DFT results

1. intermetallic Ti₅Sn₃ (space group P6₃/mcm): PET-OMat-S (machine-learned potential) volume 19.2 Å³/atom [experiment: volume = 19.13 Å³/atom (diffraction)]
2. VSiC₂ (space group P6₃mc): PET-OMat-S (machine-learned potential) volume 11.1 Å³/atom
3. BiLi₂AsF₁₂ (space group P1̄), +1.6% biaxial strain in the (001) plane: SevenNet-l3i5 (machine-learned potential) volume 14.2 Å³/atom
4. B1 aluminum phosphide: GFN1-xTB (tight binding) volume 17.4 Å³/atom
5. Pb₅TiV₄O₁₅ (lead titanium vanadium oxide) (space group Cmm2): PBE+U volume 14.4 Å³/atom
6. ordered Al₀.₂₅Ga₀.₇₅Te₀.₃₇₅Se₀.₃₇₅S₀.₂₅ (space group Pm), at 6 GPa: r²SCAN+D3(BJ) volume 22.8 Å³/atom
7. AlZr₆SiC₄ (space group P6̄m2): PET-MAD-S 1.6 (machine-learned potential) volume 15.7 Å³/atom
8. Zr₂CN (space group P4/mmm): DFT (PBE) volume 12.7 Å³/atom
9. Sn4SeTe3 (space group C2/m): DFT (r2SCAN) volume 31.0 Å³/atom
10. ordered In₀.₅Al₀.₅Te (space group R3̄m), +1.2% uniaxial strain along [11-20]: DFT (PBEsol) volume 28.0 Å³/atom
11. Hf₃GeO₈ (space group Pmmm): DFT (PBE) volume 12.1 Å³/atom
12. Mo₃Ti₃C₄Si₂ (space group P3m1), +1.6% biaxial strain in the (0001) plane: DFT (PBEsol) volume 11.9 Å³/atom
13. chalcopyrite copper gallium sulfide (space group I4̄2d), started as I-42d: DFT (r2SCAN) volume 18.8 Å³/atom [experiment: volume = 18.72 Å³/atom (diffraction)]
14. intermetallic AgMgAuSn (space group F4̄3m), at 3 GPa: DFT (PBE) volume 19.4 Å³/atom
15. RuCoNiSi₆ (ruthenium cobalt nickel silicide) (space group Imm2): DFT (PBEsol) volume 13.5 Å³/atom
16. Na3Bi (space group Fm-3m), at 2 GPa: DFT (LDA) volume 24.0 Å³/atom
17. w-aluminum nitride, +1.5% biaxial strain in the (0001) plane: AM05 volume 10.7 Å³/atom [experiment: unstrained AlN (P63mc): volume = 10.43 Å³/atom (diffraction)]
18. Ba2BiTaO6 (space group Pmm2), +1.5% biaxial strain in the (100) plane: DFT (PBE) volume 18.7 Å³/atom
19. VMoCo₂Si₂ (vanadium molybdenum cobalt silicide) (space group P4̄m2), at 3 GPa: SevenNet-l3i5 (machine-learned potential) volume 13.6 Å³/atom
20. intermetallic NiCuAl₂ (space group P4/mmm): DFT (PBE) volume 12.7 Å³/atom
21. RuPt₂NiSi₂ (ruthenium platinum nickel silicide) (space group R3̄m): PET-OMat-S (machine-learned potential) volume 15.3 Å³/atom
22. ordered InP₀.₂₅As₀.₂₅Sb₀.₅ (space group Ama2): SevenNet-0 (machine-learned potential) volume 32.1 Å³/atom
23. GeSb₂Te₄ (GST124) (space group I4̄m2), at 4 GPa: DFT (PBE) volume 30.3 Å³/atom
24. PtHfSe₃Te (space group P3m1), +2% biaxial strain in the (0001) plane: PBE+D3(BJ) volume 24.2 Å³/atom
25. Mn₄N (tetramanganese nitride) (space group P4̄3m): DFT (PBEsol) (remark: doubtful) volume 10.1 Å³/atom [experiment: Mn4N (Pm-3m): volume = 11.57 Å³/atom (diffraction)]
26. Hg4ZnSe5 (space group R3m), +1% biaxial strain in the (0001) plane: BLYP volume 30.5 Å³/atom
27. Hf3Mo2N5 (space group Immm): SevenNet-l3i5 (machine-learned potential) volume 11.3 Å³/atom
28. HfSSe (space group P3̄m1), at 2 GPa: DFT (LDA) volume 21.0 Å³/atom
29. RhIrO₄ (rhodium iridium oxide) (space group Cmmm), at 8 GPa: DFT (r2SCAN) volume 10.2 Å³/atom
30. PbSi4CGe4 (space group R3m): MACE-MPA-0 (machine-learned potential) volume 21.6 Å³/atom
31. Pb₃Si (lead silicide) (space group P4̄m2): DFT (PBEsol) volume 35.1 Å³/atom
32. H₂NiO₂ (space group P3̄m1): r²SCAN+rVV10 volume 7.5 Å³/atom [experiment: volume = 7.80 Å³/atom (293 K, diffraction)]